Al1 In3 P1 Sb3 (Pmm2, orthorhombic), neutral Sb-on-In antisite defect (site 3 of 3), supercell size: 32 atoms, reference: pure elements by LDA (remark: doubtful: it includes the strain energy of another functional's geometry) -> E_form 1.5 eV
bismuth oxytelluride (I4/mmm, tetragonal) by r2SCAN -> unit cell dimension a 3.992 Å, cell parameter along the c axis 12.80 Å, density ρ 9.406 g/cm3, mean nearest-neighbour distance 2.564 Å, average nearest-neighbor distance around O (CN = 4) 2.345 Å; vs measured: a = 3.98, c = 12.7 Å (tetragonal layered)
Rb4 S1 Se1 (R-3m, rhombohedral) by PBEsol -> bulk elastic modulus 16 GPa
scandium palladium germanide ScPd5Ge2 (Immm, orthorhombic) by TM -> theoretical band-gap energy 0.0 eV
mercury zinc sulfide HgZnS2 (Pmc2_1, orthorhombic), (0 1 0) slab, 6.9 Å thick by r²SCAN+D3(BJ)-ATM -> ionization potential 5.9 eV
Br1 I2 Nb1 O1 (C2, monoclinic), neutral I vacancy (site 1 of 2), supercell size: 30 atoms, reference: pure elements by SevenNet-0+D3(BJ) (machine-learned potential) -> E_form 1.2 eV
LaAlSi2 (P-3m1), (11-20) surface, 6.2 Å film by HISS+SOC (remark: doubtful) -> electronic DOS in a window of about ±0.2 eV centered on the Fermi energy 0.212 states/eV per atom
Rh-Co-Al compound Rh2CoAl (P3m1, trigonal), (11-20) slab, 5.4 Å thick by PBEsol -> net spin moment 0.4 μB per atom
infinite-layer SrCuO2 (P4/mmm, tetragonal), Bi-for-Cu substitution, on 1 of 8 sublattice sites by r2SCAN -> unit cell dimension a 3.980 Å, cell parameter along the c axis 3.450 Å, average bond length at the dopant site (4 nearest neighbors) 2.176 Å, ΔV/V (per-atom volumes) 3.860 %
Cr-Ir compound CrIr (Cmmm, orthorhombic), (1 0 0) slab, 11.4 Å thick by SevenNet-l3i5 (machine-learned potential) -> surface formation energy 3.0 J/m2
Pt-Pd-Bi compound Pt2Pd8Bi (P-1, triclinic), neutral Pd vacancy (site 3 of 4), supercell size: 33 atoms by MS-PBEl -> electronic DOS in a window of about ±0.4 eV centered on the Fermi energy 1.180 states/eV per atom
Cl4 Cs2 F2 Ge1 (1 0 0) surface (I4/mmm, tetragonal), 10.5 Å thick by HSE06 -> ionization potential 7.6 eV
W-Mo-Ir-Ag compound WMoIrAg (Pmm2, orthorhombic), neutral W-on-Ag antisite defect (next to 4 Ag, 6 Mo and 2 W), supercell size: 32 atoms by r2SCAN -> mean outward NN displacement Δr around the defect -0.030 Å, maximum host-atom displacement 0.129 Å
As1 Fr2 P2 (Fmmm, orthorhombic), neutral P-on-As antisite defect, supercell size: 30 atoms, reference: pure elements by PBEsol -> E_form -0.2 eV
magnesium cadmium zinc sulfide Mg3CdZn2S6 (Cm, monoclinic) by r2SCAN -> unit cell dimension a 13.12 Å, b lattice parameter 3.953 Å, cell parameter along the c axis 11.25 Å
manganese aluminum boride MnAlB (C2/m, monoclinic) by PBEsol (remark: without LO-TO splitting) -> top zone-centre optical mode 964 cm^-1
magnesium copper selenide MgCu2Se2, (11-20)-oriented film, roughly 8 angstroms thick, using the ordered phase's crystallographic axes, outermost selenium atoms replaced by sulfur by mBEEF -> electron affinity (EA) 3.7 eV
lutetium molybdenum oxide Lu2MoO6 (I-42m, tetragonal), (1 0 1) slab, 7.7 Å thick by HSE06 -> ionization potential 7.6 eV
zinc cadmium telluride ZnCdTe2 (P3m1, trigonal), In-for-Cd substitution (site 2 of 3), doped with 16.7% indium by WC (remark: doubtful) -> total spin moment per cell 0.119 Bohr magnetons, maximum site-projected spin moment 0.017 Bohr magnetons
Se7 Ta2 Te1 W2 (Pm, monoclinic), Fe-for-Ta substitution (next to 5 Se and 1 Te), on 1 of 4 sublattice sites by BEEF-vdW (remark: doubtful) -> total spin moment per cell 0.691 Bohr magnetons
indium aluminum selenide InAlSe3 (R3m, rhombohedral), two-dimensional (2D) nanosheet, 2-layer by TASK -> theoretical band-gap energy 0.4 eV
Au1 Sb1 Se3 Sr1 (0 1 0) surface (P2_1/m, monoclinic), 4.0 Å thick by PBEsol -> surface formation energy 0.4 J/m2
Co2PtCu5 (Cmmm), Zn substituting for Co (next to 2 Co and 10 Cu), 1 in 8 by PBEsol (remark: doubtful) -> total spin moment per cell 11.61 Bohr magnetons
Zr-Ga-Al compound Zr3Ga3Al (C2/m, monoclinic), (1 0 0) slab, 9.7 Å thick by PBEsol -> surface formation energy 1.8 J/m2
Bi1 Sb1 Se3 (Cm, monoclinic) by PET-MAD-S 1.6+D3(BJ) (machine-learned potential) -> polycrystalline shear modulus in the Voigt-Reuss-Hill approximation 15.15 GPa, Young's modulus E in the Hill approximation 39.40 GPa, highest Gamma-point phonon wavenumber of the calculated cell 199.7 cm^-1, ΔE_mix vs. P-3m1 Bi2Se3 and P-3m1 Sb2Se3 -2.543 meV atom⁻¹, Poisson's ratio from the Hill-averaged bulk and shear moduli 0.300
Mg3Pd12Ag (P4/mmm), neutral Mg vacancy (site 1 of 2), 32-atom cell, from the pure elements by HSE06 (remark: doubtful: it includes the strain energy of another functional's geometry) -> E_form 3.6 eV
Fe5Si (P-3m1) by PBEsol -> unit cell dimension a 3.925 Å, cell parameter along the c axis 4.813 Å
ScNb2B6 (P6/mmm), (10-10) surface, 13.9 Å film by PET-MAD-S 1.6 (machine-learned potential) -> surface formation energy 3.5 J/m2
O8 Si1 Ti2 Zr1 (Cmmm, orthorhombic) by SevenNet-l3i5 (machine-learned potential) -> formation energy from the elements -2.9 eV/atom
sanguite (potassium copper trichloride) (P2_1/c, monoclinic) by r2SCAN (remark: not the ground state; doubtful: it includes the strain energy of another functional's geometry) -> formation energy from the elements -1.3 eV/atom; vs measured: formation enthalpy = -667 kJ/mol (single crystal, 298.15 K)
H6 K2 O6 Pb1 (R-3, rhombohedral), P-for-O substitution, on 1 of 24 sublattice sites by HSE06 -> substitution energy 5.0 eV
Sc2PdAg (P4/mmm), (110) surface, 7.0 Å film by HSE06 (remark: doubtful: the k-mesh, or the interpolation on it, may be too coarse) -> electronic DOS in a window of about ±0.2 eV centered on the Fermi energy 0.635 states/eV per atom